Calculated properties

| compound | space group | system | functional | remark | result | observed |
|---|---|---|---|---|---|---|
| Ag₂Li | Fd-3m, #227 | - | MACE-MPA-0 (machine-learned potential) | - | shear modulus (Hill average) 21.40 GPa; Young's modulus (Hill average) 55.67 GPa; elastic constant C11 64.07 GPa; elastic constant C12 37.66 GPa; elastic constant C44 29.59 GPa | - |
| Ga5ScN6 | R3 | - | GFN1-xTB (tight binding) | without LO-TO splitting | top optical phonon 522 cm-1 | - |
| InAl₂AsBi₂ | Cm, #8 | - | PBE | - | energy of formation -0.08 eV/atom | - |
| Ga4SeS3 | P3m1 | +1.6% biaxial strain in the (0001) plane | PBE+D3(BJ) | - | hole mass (harmonic mean over directions) 0.307 m_e; energy relative to the unstrained cell 4.018 meV/atom; mean in-plane stress, positive in tension 1.900 GPa | - |
| Al₃GaAs₃Sb | R3m, #160 | - | PBEsol | - | lowest optical phonon at the zone centre (negative if imaginary) 43.29 cm⁻¹ | - |
| MnMgO₂ | C2/m, #12 | - | r2SCAN+rVV10 | - | largest spin moment on one atom 4.485 μB | - |
| CoPd | R-3m | - | EAM (force field) | - | energy relative to the P-6m2 structure -12.46 meV/atom | - |
| InScN₂ | R-3m, #166 | - | PBE | - | volume 12.2 Å³/atom | - |
| Mo₂CSi | R-3m, #166 | - | r2SCAN | - | density of states within about 0.2 eV of the Fermi level 0.707 states/eV per atom; mean Fermi velocity 4.163 10⁵ m/s | - |
| Ta₃Si₄C₅Ge₂ | Cm, #8 | - | PET-OMat-S (machine-learned potential) | - | volume 13.8 Å³/atom | - |
| Sr₂AsNbO₆ | P4/mmm, #123 | - | PBE | - | energy of formation -2.41 eV/atom | - |
| Al₂GaN₃ | P3m1, #156 | +3% uniaxial strain along [0001] | GW (G₀W₀@PBE) | - | calculated smallest direct gap 3.856 eV | Al2GaN3 (alloy, P63mc): band gap = 4.87 eV (film, optical transmittance and reflectance) |